In the lab, Mg2SiO4 (Fd-3m) shows a formation enthalpy of -512 kcal/mol (spinel, 298 K). SevenNet-0+D3(BJ) (machine-learned potential) predicts that spinel Mg2SiO4 has a ΔEf of -2.90 eV/atom.
PBE predicts that Ni2Ge in Pnma (-2.25% biaxial strain in the (001) plane) has a N(E) within ~0.4 eV of EF of 0.505 states/eV per atom, an E(ε) − E(0) of 8.579 meV per atom and an average in-plane stress (tensile positive) of -4.411 GPa.
PET-OMAD-S (machine-learned potential) predicts that Zn6SSe5 in Cm has a cell volume per atom of 21.8 Å3/atom.
Experiment gives TaB2 (P6/mmm) a volume of 8.93 Å³/atom (diffraction). r2SCAN predicts that hexagonal TaB2 has a cell volume per atom of 9.1 Å3/atom.
GFN1-xTB (tight binding) gives wurtzite CuCl in P63mc, #186 (-0.5% biaxial strain in the (0001) plane) a lowest zone-center optical phonon frequency (negative if imaginary) of 50.84 cm^-1.
MACE-MPA-0+D3(BJ) (machine-learned potential) gives rhombohedral KNbSe3 in R3m, #160 a ΔEf of -0.80 eV/atom.
PBE+D3(BJ) predicts that orthorhombic SiS2 (at 4 GPa) has a directionally averaged hole effective mass (harmonic mean) of 1.019 m₀.
r2SCAN predicts that tetragonal Ti2Pt2GeSi in P-4m2, #115 has a Debye temperature from elastic constants of 357.4 K.
PBE gives orthorhombic HfMoSi in Pnma, #62 a cell volume per atom of 16.6 Å3/atom.
r2SCAN predicts that orthorhombic Ba3Ti2SnO9 in Cmmm, #65 (+1.12% shear strain between [010] and [100]) (remark: doubtful) has a directionally averaged hole effective mass (harmonic mean) of 1.250 m₀.
LDA gives orthorhombic BaBiO2Cl in Cmcm, #63 (-2% biaxial strain in the (001) plane) (remark: doubtful) a me* of 0.70 m₀.
PBEsol predicts that orthorhombic Pb4Zr2Sb2O13 in Imm2, #44 (-1.2% uniaxial strain along [100]) has a cell volume per atom of 14.4 Å3/atom.
PBE gives monoclinic Y2GeSiO7 in Cm, #8 (+0.75% uniaxial strain along [001]) a me* of 0.48 m₀.
r2SCAN predicts that trigonal CoIr2 in P-3m1, #164 (+3% biaxial strain in the (0001) plane) has a net magnetization of 0.64 μB/atom.
PBE gives hexagonal Na6SbBi in P-6m2, #187 (+0.5% uniaxial strain along [1-100]) a lattice constant a of 5.443 angstrom, a unit-cell parameter c of 9.647 angstrom, a crystal density of 3.156 g/cm3, an average nearest-neighbor distance of 3.158 angstrom, a shortest bond length from Na to its first coordination sphere of 3.134 angstrom and a largest Na–ligand distance in the first coordination shell of 3.558 angstrom.
PBE gives orthorhombic SiGe in Pmm2, #25 (+2.4% biaxial strain in the (001) plane) a largest Ge–ligand distance in the first coordination shell of 2.505 angstrom and a perpendicular strain ε⊥ along the (001) normal of -1.724 %.
PBE gives orthorhombic Nb4CO3 in Pmmm, #47 (on the lattice of Nb4CN3) (remark: doubtful: the k-mesh, or the interpolation on it, may be too coarse) a N(E) within ~0.2 eV of EF of 0.515 states/eV per atom.
PBEsol predicts that HfCoSi in F-43m (on the lattice of VCoSi) has an average nearest-neighbor distance of 2.322 angstrom and a ⟨dNN⟩ (Hf site, 4-fold coordination) of 2.322 angstrom.
PBE predicts that Sc2In2AlN5 in R3m (+2.4% biaxial strain in the (0001) plane, other dimensions held) has a computed lowest direct band-gap energy E_dir of 1.385 eV.
When Fe0.5Ni0.5 (alloy, Fm-3m) is measured, the saturation moment per atom is 1.56 μB (single crystal, 300 K, disordered, volume magnetization). WC predicts that FeNi in Pm-3m has a net magnetization of 1.76 μB/atom.
PBEsol gives hexagonal AlV in P-6m2, #187 a crystal density of 4.553 g/cm3, an average nearest-neighbor distance of 2.701 angstrom, a lattice constant a of 2.737 angstrom, a unit-cell parameter c of 4.381 angstrom and a ⟨dNN⟩ (Al site, 12-fold coordination) of 2.719 angstrom.
LAK predicts that Cs2CdPbBr6 in Fm-3m (+2% biaxial strain in the (001) plane) has a directionally averaged hole effective mass (harmonic mean) of 0.532 m₀.
PBEsol predicts that rhombohedral AgLiCl2 in R-3m, #166 (+1% uniaxial strain along [0001]) has a lattice constant a of 3.709 angstrom, a unit-cell parameter c of 18.66 angstrom, a crystal density of 4.161 g/cm3, an average nearest-neighbor distance of 2.611 angstrom, a shortest bond length from Ag to its first coordination sphere of 2.723 angstrom and a largest Ag–ligand distance in the first coordination shell of 2.723 angstrom.
r2SCAN gives orthorhombic Au5Cl3Br2 in Immm, #71 a N(E) within ~0.2 eV of EF of 0.168 states/eV per atom.
r2SCAN gives rhombohedral Hf3O in R-3c, #167 a ΔEf of -1.46 eV/atom.
PBE+D3(BJ) predicts that rhombohedral GaBAsSb in R3m, #160 has a directionally averaged hole effective mass (harmonic mean) of 0.145 m₀, a G_Hill of 56.01 GPa, an isotropic Young's modulus in the Voigt–Reuss–Hill (VRH) scheme of 135.9 GPa, an elastic tensor component C11 of 162.1 GPa and an elastic tensor component C12 of 37.18 GPa.
PBE gives cubic Ba2LaNbO6 in Fm-3m, #225 (remark: without LO-TO splitting) a highest optical phonon frequency at Γ of 773 cm^-1.
Experimentally, Ge (Ia-3) has a density of 5846 kg/m³ (δ, cubic, metastable, decompressed from high pressure) and a = 6.932 Å (BC8, 298 K, metastable, recovered from high pressure, powder X-ray diffraction). LDA predicts that cubic Ge in Ia-3, #206 has a crystal density of 5.915 g/cm3, an average nearest-neighbor distance of 2.436 angstrom, a lattice constant a of 6.884 angstrom and a ⟨dNN⟩ (Ge site, 4-fold coordination) of 2.465 angstrom.
Experimentally, CdTe (4-coordinated) has a bulk modulus of 42 GPa. LDA gives cinnabar-type CdTe in P3221, #154 a bulk modulus B of 23 GPa.
PBEsol gives Li2TaNbO6 in C2/m (+2.4% uniaxial strain along [100], other dimensions held) (remark: doubtful) a me* of 4.03 m₀.
r2SCAN+D3(BJ) predicts that tetragonal NaSr2LaTi4O12 in P-42m, #111 (-0.8% biaxial strain in the (001) plane) has a cell volume per atom of 11.5 Å3/atom.
Experimentally, unstrained AgF2 (alpha-AgF2, Pbca) has a band gap of 2.2 eV (ceramic, spectroscopic ellipsometry). r2SCAN+D3(BJ) predicts that α-AgF2 in Pbca, #61 (+1% biaxial strain in the (001) plane) has a computed band gap Eg of 0.00 eV.